Calculated properties

Cr₄MnO₁₀ (#12) by r²SCAN => magnetic moment 0.73 μB per atom
NaKCoF4 (I4mm), on the lattice of NaKMnF4 by vdW-DF => magnetic moment 0.43 μB per atom
AgCrSeTe (#160), +1.5% biaxial strain in the (0001) plane by GGA-PBE => magnetic moment 0.75 μB per atom
FeCoPtNi (#47) by r²SCAN => magnetic moment 1.53 μB per atom; vs experiment: FeCoPtNi (alloy, Fm-3m): saturation moment per atom 1.452 μB (50 K, isothermal magnetization)
Ni2PClBr2, sheet, +1.5% uniaxial strain in its plane, at right angles to a shortest lattice vector by GGA-PBEsol => magnetic moment 0.19 μB per atom
VNiP (#216), +2.4% shear strain between [001] and [110] by GGA-PBEsol => magnetic moment 0.58 μB per atom
Cs₂CoO₂ (#139) by GGA-PBEsol => magnetic moment 0.60 μB per atom
Cs₂NiBi₂ (#63) by GGA-PBE => magnetic moment 0.00 μB per atom
WV₂ReS₈ (#187), on the lattice of WMo2ReS8 by vdW-DF-C09 => magnetic moment 0.08 μB per atom
TiVO4 (Cmmm), -3% uniaxial strain along [010] by WC => magnetic moment 0.17 μB per atom
Rb₄K₂Mn₂O₅ (#136) by r²SCAN => magnetic moment 0.00 μB per atom
PdCoNi (#107) by GGA-PBEsol => magnetic moment 0.94 μB per atom
MgCuZn4O6 (P3m1), +3% biaxial strain in the (0001) plane, other dimensions held by GGA-PBE (remark: doubtful) => magnetic moment 0.05 μB per atom
Fe₂PtPd₃Ni₂ (#38), +2.4% uniaxial strain along [010] by GGA-PBEsol => magnetic moment 1.14 μB per atom
GdLaAg₄Sn₄ (#99), +1% biaxial strain in the (110) plane by GGA-PBEsol => magnetic moment 0.69 μB per atom
VHf₂NbO₈ (#35) by WC => magnetic moment 0.17 μB per atom
HfMoO₄ (#123) by r²SCAN (remark: not the ground state) => magnetic moment 0.33 μB per atom
RuPb2TaO6 (Fm-3m) by r²SCAN => magnetic moment 0.10 μB per atom
tetragonal Fe2As (P4/nmm), -0.75% biaxial strain in the (001) plane by GGA-PBE => magnetic moment 1.09 μB per atom
Ti₃VO₈ (#71), -0.5% uniaxial strain along [010] by GGA-PBE => magnetic moment 0.08 μB per atom
Sc4V3As3 (P63mc) by GGA-PBE => magnetic moment 0.00 μB per atom
LiMnSeTe (#8), +3% uniaxial strain along [100] by LAK => magnetic moment 0.00 μB per atom
TiAl₃O₆ (#146), +2.25% biaxial strain in the (0001) plane by GGA-PBEsol => magnetic moment 0.10 μB per atom
RhNiCu (I4mm), +2% biaxial strain in the (001) plane by rSCAN => magnetic moment 0.53 μB per atom
CdNi₃O₄ (#221), +1% uniaxial strain along [111], other dimensions held by GGA-PBE (remark: doubtful) => magnetic moment 0.74 μB per atom
BiMnSe₃ (#12), on the lattice of BiMnS3 by rev-vdW-DF2 => magnetic moment 0.00 μB per atom
magnetite (Fe3O4) (Fd-3m) by LDA (remark: not the ground state) => magnetic moment 1.88 μB per atom; vs experiment: saturation moment per atom 0.586 μB (approximate)
BaMnSb₂ (#139), +1.5% uniaxial strain along [110] by AM05 => magnetic moment 0.00 μB per atom
Ni3Al2 (P4/mmm), +2.25% biaxial strain in the (001) plane by r²SCAN => magnetic moment 0.07 μB per atom
L12 Pd₃Fe by PW91 => magnetic moment 1.06 μB per atom; vs experiment: saturation moment per atom 1 μB (Cu3Au type, approximate value)
Mg₂Co (#180) by GGA-PBEsol => magnetic moment 0.32 μB per atom
ScFeGe (#189) by MS2 => magnetic moment 0.75 μB per atom